Q: What does PBE give for Nb5P6 [P6_3/mcm]?
A: The crystallographic density Dx is 5.787 g cm⁻³, the nearest-neighbor distance averaged over all atoms is 2.508 Å, the lattice constant a is 6.078 Å, the c lattice constant is 11.67 Å and the average of the 5 shortest interatomic distances from the P site is 2.525 Å.

Q: What does RPBE give for AgLiTa2O6 [Cmmm]?
A: The calculated direct gap Eg,dir is 1.665 eV.

Q: What does BLYP give for ordered Sn0.25Si0.75 [R-3m]?
A: The average volume per atom is 26 Å³ per atom.

Q: What does PBE give for CaNi5 [P6/mmm]?
A: The density of electronic states g(E) within roughly 0.2 eV on either side of the Fermi level is 1.197 states/eV per atom, the spin polarization near the Fermi level is -54.53 % and the highest spin moment of any atom is 0.498 Bohr magnetons.

Q: What does PBE give for SnSi4C5 [P3m1] (-3% uniaxial strain along [1-100]) (remark: doubtful: the gap is so narrow that the bands may be inverted)?
A: The electron band mass is 0.37 m_0.

Q: What does PBE+D3 give for BiSbTe3 [R3m]?
A: The lowest zone-centre optic mode frequency (negative when imaginary) is 45.98 cm⁻¹.

Q: What does PET-MAD-S 1.6 (machine-learned potential) give for CGeSiSn [Cm] (+3% equibiaxial strain in (001), other strain components zero)?
A: The strain energy is 21.49 meV per atom and the average of the two in-plane principal stresses (tension taken as positive) is 5.826 GPa.

Task: estimate the PET-OMat-S (machine-learned potential) result for AgAl3Ni2 [P2/m].
Answer: lowest zone-centre optic mode frequency (negative when imaginary) 95.91 cm⁻¹

Task: estimate the MACE-MPA-0 (machine-learned potential) result for In3O6Sc [Cm].
Answer: average volume per atom 13 Å³ per atom

Task: estimate the optB88-vdW result for S3W [P-42_1m].
Answer: calculated direct gap Eg,dir 1.197 eV

Q: What does GFN1-xTB (tight binding) give for ordered Ga0.5Al0.5P [P-4m2] (+0.5% (001) biaxial strain)?
A: The lowest zone-centre optic mode frequency (negative when imaginary) is 83.68 cm⁻¹.

Q: What does PBE give for AsBiLi6O8 [P2]?
A: The calculated bandgap energy is 2.0 eV.

Q: What does PBEsol give for fluorite-type CoSi2 [Fm-3m] (-2% biaxial strain in the (001) plane) (remark: without LO-TO splitting)?
A: The highest-frequency Γ mode without LO–TO splitting is 367 cm⁻¹.

Q: What does PW91 give for a sheet of Bi2InSbTe6 (remark: doubtful)?
A: The electron affinity (EA) is 4.9 eV.

Task: estimate the LDA result for GeNbSiZr [Pmm2] (under 3 GPa).
Answer: density of electronic states g(E) within roughly 0.2 eV on either side of the Fermi level 0.477 states/eV per atom

Q: What does PBE give for HfGeSi2O8 [Pmmm]?
A: The electron band mass is 0.41 m_0.

Task: estimate the PBE result for ordered Ga0.75Al0.25Sb [P3m1].
Answer: average volume per atom 30 Å³ per atom

Q: What does LDA (VWN) give for B2NP [R3m] (remark: doubtful: the gap is so narrow that the bands may be inverted)?
A: The electron band mass is 0.40 m_0.

Q: What does MACE-MPA-0 (machine-learned potential) give for ordered Hf0.5Zr0.5N [Pmmn]?
A: The average volume per atom is 12 Å³ per atom.

Experiment gives SSeW (P3m1) an optical gap of 1.9 eV (film, 1 layer, 0 K, photoluminescence).
Q: What does GW (G0W0 from PBE) give for SSeW [P-3m1] (+3% (0001) biaxial strain) (remark: doubtful)?
A: The calculated bandgap energy is 1.3 eV.

Task: estimate the PBE result for Cs2NaBiI6 [P4/mmm] (P4/mmm order with 67% unlike pairs).
Answer: ΔE relative to the Fm-3m configuration 23.71 meV per atom

Experimentally, GaAs (F-43m) has a band gap of 1.4 eV (zincblende).
Task: estimate the GW (G0W0 from PBE) result for zinc-blende GaAs [F-43m].
Answer: calculated direct gap Eg,dir 0.845 eV

Task: estimate the PBEsol result for an atomically thin sheet of ordered MoSe0.5S1.5 (+1.6% uniaxial strain along the shortest lattice vector).
Answer: hole effective mass mh* harmonically averaged over directions 0.578 m_0, strain energy 2.636 meV per atom and uniaxial stress (tension positive) 1.913 N/m

Q: What does PBEsol give for CdHgSSe [P3m1] (-2% (0001) biaxial strain)?
A: The lowest zone-centre optic mode frequency (negative when imaginary) is 26.95 cm⁻¹.

Task: estimate the r2SCAN result for GaBN2 [P-4m2].
Answer: hole effective mass mh* harmonically averaged over directions 0.535 m_0, Hill shear modulus 182.7 GPa, Hill-averaged Young's modulus 446.6 GPa, stiffness matrix element C11 535.1 GPa and stiffness matrix element C12 60.80 GPa

Task: estimate the PBEsol result for chalcopyrite AlCuSe2 (+3% (001) biaxial strain).
Answer: strain along the (001) plane normal -3.823 %

Q: What does SevenNet-l3i5 (machine-learned potential) give for ordered Sn0.75Si0.25C [P-43m] (+1.6% (001) biaxial strain)?
A: The average volume per atom is 15 Å³ per atom.

Q: What does optB88-vdW give for AuBr2Na [R-3m] (under 1 GPa)?
A: The calculated direct gap Eg,dir is 1.000 eV.

Task: estimate the PBE+D2 result for ordered Ga0.2Al0.8P [Imm2].
Answer: hole effective mass mh* harmonically averaged over directions 0.322 m_0

Task: estimate the PBE result for Ca4OPSb [I4mm].
Answer: average volume per atom 24 Å³ per atom

As measured, GeO2 (P42/mnm) has a volume of 9.26 Å³/atom (diffraction).
Task: estimate the MACE-MPA-0+D3(BJ) (machine-learned potential) result for argutite (GeO2).
Answer: average volume per atom 10 Å³ per atom

Q: What does PBE give for C5HfNbTa3 [Imm2] (+1.5% (001) biaxial strain)?
A: The density of electronic states g(E) within roughly 0.2 eV on either side of the Fermi level is 0.293 states/eV per atom, the strain energy is 10.01 meV per atom and the average of the two in-plane principal stresses (tension taken as positive) is 9.195 GPa.